Simulation summary

compound & space group & case & experimental value & method & remark & result \\
\hline
Ti$_2$NbC$_2$ & No. 15 & - & - & TM & - & mean density of states in a window of roughly ±0.2 eV centred on E$_F$ 0.490 states/eV per atom \\
HfAg$_2$ & No. 191 & - & - & r2SCAN meta-GGA & - & mean density of states in a window of roughly ±0.2 eV centred on E$_F$ 0.584 states/eV per atom; Fermi-surface average of v$_F$ 5.585 10⁵ m/s \\
ScTiAu$_4$Al$_2$ & No. 123 & - & - & r2SCAN meta-GGA & - & mean density of states in a window of roughly ±0.2 eV centred on E$_F$ 0.317 states/eV per atom \\
CdAg$_6$Al & No. 187 & - & - & DFT-LDA & - & mean density of states in a window of roughly ±0.2 eV centred on E$_F$ 0.333 states/eV per atom \\
bcc Ta & - & +2% axial strain along [001] at fixed cross-section & unstrained Ta (Im-3m): plasma energy 6.2 eV, plasma energy 7.2 eV (295 K, Drude fit) & BEEF-vdW & - & mean density of states in a window of roughly ±0.2 eV centred on E$_F$ 1.416 states/eV per atom; Fermi-surface average of v$_F$ 5.582 10⁵ m/s; direction-averaged Drude plasma frequency 8.395 eV; ab-plane unscreened plasma frequency 8.469 eV; bare c-axis plasma frequency ω$_p$,c 8.245 eV; directionally averaged resistivity–mean free path product 4.445 10⁻¹⁶ Ω m² \\
Nb$_3$Pd$_2$ & No. 139 & (001)-plane biaxial strain: +3%, cell clamped out of plane & - & optB88-vdW & - & mean density of states in a window of roughly ±0.2 eV centred on E$_F$ 0.882 states/eV per atom \\
SnB & No. 160 & - & - & DFT-LDA & - & mean density of states in a window of roughly ±0.2 eV centred on E$_F$ 0.257 states/eV per atom; Fermi-surface average of v$_F$ 10.71 10⁵ m/s \\
Ti2S3Se & Pm & - & - & rVV10 & - & mean density of states in a window of roughly ±0.2 eV centred on E$_F$ 0.208 states/eV per atom \\
Y3Pt2CuAl3 & P-62m & - & - & DFT (PBEsol) & - & mean density of states in a window of roughly ±0.2 eV centred on E$_F$ 0.614 states/eV per atom; arithmetic mean of the Voigt and Reuss shear moduli 45.83 GPa; VRH Young's modulus 120.8 GPa; elastic constant C$_{11}$ 157.1 GPa; elastic constant C$_{12}$ 75.19 GPa; elastic constant C$_{13}$ 94.92 GPa \\
TiTaMo$_6$ & No. 38 & - & - & AM05 & - & mean density of states in a window of roughly ±0.2 eV centred on E$_F$ 0.520 states/eV per atom \\
ZrAuF$_6$ & No. 2 & - & - & rVV10 & - & mean density of states in a window of roughly ±0.2 eV centred on E$_F$ 0.581 states/eV per atom; arithmetic mean of the Voigt and Reuss shear moduli 9.40 GPa; VRH Young's modulus 25.21 GPa; Poisson's ratio (Voigt–Reuss–Hill average) 0.342 \\
Y$_2$Ir$_3$Cu & No. 166 & - & - & HSE06 hybrid DFT & - & mean density of states in a window of roughly ±0.2 eV centred on E$_F$ 0.598 states/eV per atom \\
C40 TaGe$_2$ & - & under 20 GPa & - & HSE06 hybrid DFT & - & mean density of states in a window of roughly ±0.2 eV centred on E$_F$ 0.294 states/eV per atom \\
Ni$_2$Sn & No. 129 & - & - & DFT (PBEsol) & - & mean density of states in a window of roughly ±0.2 eV centred on E$_F$ 0.541 states/eV per atom; arithmetic mean of the Voigt and Reuss shear moduli 51.85 GPa; VRH Young's modulus 139.9 GPa; elastic constant C$_{11}$ 193.8 GPa; elastic constant C$_{12}$ 133.3 GPa; elastic constant C$_{13}$ 120.9 GPa \\
MnCu$_2$Al Heusler alloy & No. 225 & - & ordered moment 3.7 μB (for Mn, 77 K, neutron diffraction) & HSE06 hybrid DFT & - & mean density of states in a window of roughly ±0.2 eV centred on E$_F$ 0.281 states/eV per atom; near-E$_F$ spin polarization -21.36 %; maximum spin magnetic moment on a single atom 4.266 Bohr magnetons \\
TiAgZnAl & No. 47 & - & - & HSE06 hybrid DFT & doubtful: it relaxed to a cell whose proportions differ from the given one's by over 8% & mean density of states in a window of roughly ±0.2 eV centred on E$_F$ 0.432 states/eV per atom; Fermi-surface average of v$_F$ 5.361 10⁵ m/s; arithmetic mean of the Voigt and Reuss shear moduli 36.59 GPa; VRH Young's modulus 98.69 GPa; Poisson's ratio (Voigt–Reuss–Hill average) 0.349; isotropic aggregate V$_P$ 4.943 km s⁻¹ \\
Sn2Si2CGe3 & Amm2 & at 4 GPa & - & DFT-LDA & - & mean density of states in a window of roughly ±0.2 eV centred on E$_F$ 0.140 states/eV per atom \\
LaAl2Si2 & P-3m1 & - & - & PBEsol+D3 & - & mean density of states in a window of roughly ±0.2 eV centred on E$_F$ 0.380 states/eV per atom \\
orthorhombic SrCuO$_2$ & - & biaxial ε$_∥$ = -1%, (010) plane & - & optPBE-vdW & doubtful: a missing or small moment may come from starting with too little spin, or none & mean density of states in a window of roughly ±0.2 eV centred on E$_F$ 0.184 states/eV per atom \\
TaCo2As2 & P-3m1 & on the lattice of TaCo2P2 & - & DFT-LDA & - & mean density of states in a window of roughly ±0.2 eV centred on E$_F$ 0.513 states/eV per atom \\
ScGeSe$_3$ & No. 36 & biaxial ε$_∥$ = -0.5%, (010) plane & - & rev-vdW-DF2 & - & mean density of states in a window of roughly ±0.2 eV centred on E$_F$ 0.275 states/eV per atom \\
CoNiTe$_2$O$_2$ & No. 99 & biaxial ε$_∥$ = +1.2%, (001) plane & - & LDA+U & - & mean density of states in a window of roughly ±0.2 eV centred on E$_F$ 0.691 states/eV per atom; near-E$_F$ spin polarization -21.38 %; maximum spin magnetic moment on a single atom 2.274 Bohr magnetons \\
TiCuZnGa & No. 47 & - & - & HSE12s & - & mean density of states in a window of roughly ±0.2 eV centred on E$_F$ 0.524 states/eV per atom; Fermi-surface average of v$_F$ 4.694 10⁵ m/s \\
CoNiW$_2$P$_4$ & No. 164 & - & - & r²SCAN+rVV10 & - & mean density of states in a window of roughly ±0.2 eV centred on E$_F$ 0.304 states/eV per atom \\
Rh5Cd & P4/mmm & +1.2% uniaxial strain along [110] & - & r²SCAN+rVV10 & - & mean density of states in a window of roughly ±0.2 eV centred on E$_F$ 1.258 states/eV per atom; strain-induced change in total energy 1.700 meV per atom; stress along the uniaxial loading direction (positive for tension) 3.054 GPa \\
Ag$_2$Au & No. 139 & - & - & r2SCAN meta-GGA & - & mean density of states in a window of roughly ±0.2 eV centred on E$_F$ 0.271 states/eV per atom; Fermi-surface average of v$_F$ 12.14 10⁵ m/s \\
Si$_4$CGe$_3$ & No. 38 & under 9 GPa & - & r2SCAN meta-GGA & - & mean density of states in a window of roughly ±0.2 eV centred on E$_F$ 0.056 states/eV per atom \\
W$_4$PdSi$_5$ & No. 123 & - & - & DFT (PBEsol) & - & mean density of states in a window of roughly ±0.2 eV centred on E$_F$ 0.686 states/eV per atom; arithmetic mean of the Voigt and Reuss shear moduli 45.13 GPa; VRH Young's modulus 127.0 GPa; elastic constant C$_{11}$ 283.9 GPa; elastic constant C$_{12}$ 209.9 GPa; elastic constant C$_{13}$ 183.8 GPa \\
W2N & Pnnm & on the lattice of Nb2N & - & r²SCAN+SOC & - & mean density of states in a window of roughly ±0.2 eV centred on E$_F$ 0.535 states/eV per atom \\
PtAl$_6$ & No. 12 & - & - & BEEF-vdW & - & mean density of states in a window of roughly ±0.2 eV centred on E$_F$ 0.344 states/eV per atom \\
Nb$_2$RuMo & No. 47 & - & - & WC & - & mean density of states in a window of roughly ±0.2 eV centred on E$_F$ 0.777 states/eV per atom; Fermi-surface average of v$_F$ 3.995 10⁵ m/s \\
Co$_2$NiAl & No. 123 & - & - & DFT (PBEsol) & - & mean density of states in a window of roughly ±0.2 eV centred on E$_F$ 1.232 states/eV per atom; Fermi-surface average of v$_F$ 1.844 10⁵ m/s; near-E$_F$ spin polarization -72.42 %; maximum spin magnetic moment on a single atom 1.297 Bohr magnetons \\